* Pd3BrCl5 (No. 2): HSE calculated minimum direct band gap 2.14 eV
* Cu2ThSe3 (Cmc21): r2SCAN+rVV10 calculated electronic band gap 0.66 eV
* NaB(OH)4 (sodium tetrahydroxyborate) (No. 19): an optimally tuned hybrid (PBE-based) offset of the lowest direct gap above the band gap, calculated with the optimally tuned hybrid 0.00 eV, tuned short-range Fock exchange fraction α 40.7 %, position variance ⟨r²⟩ − ⟨r⟩² of the tuning Wannier function 0.81 Å²
* AuAgCl2 (No. 91): HSE calculated electronic band gap 2.65 eV
* CdLiNaSe2 (No. 156): r2SCANh calculated electronic band gap 2.21 eV
* FeThB (No. 109): r²SCAN average volume per atom 16.6 A^3/atom
* orthoferrite SmFeO3 (No. 62): HSE (remark: 4f levels left out) calculated electronic band gap 3.62 eV [experimental value: optical gap = 2.06 eV]
* RbCaF3 (I4/mcm): r2SCAN0 average volume per atom 17.3 A^3/atom [experimental value: RbCaF3 (Pm-3m): volume = 17.56 Å³/atom (diffraction)]
* KSi2O3F3 (No. 216): r²SCAN formation energy per atom -2.98 eV atom⁻¹
* PbI2 (lead iodide) (No. 60): GGA-PBE calculated minimum direct band gap 2.17 eV [experimental value: PbI2 (P-3m1): band gap = 2.6 eV (300 K)]
* Ni5Fe3Mn8 (No. 221): r²SCAN maximum on-site magnetic moment 3.46 μB, magnetic polarization J 2.05 T, absolute DOS spin polarization at E_F 99 %, energy of the lowest non-ferromagnetic order relative to the ferromagnetic state 71.5 meV per magnetic atom
* PdCaF4 (No. 140): HSE calculated electronic band gap 3.44 eV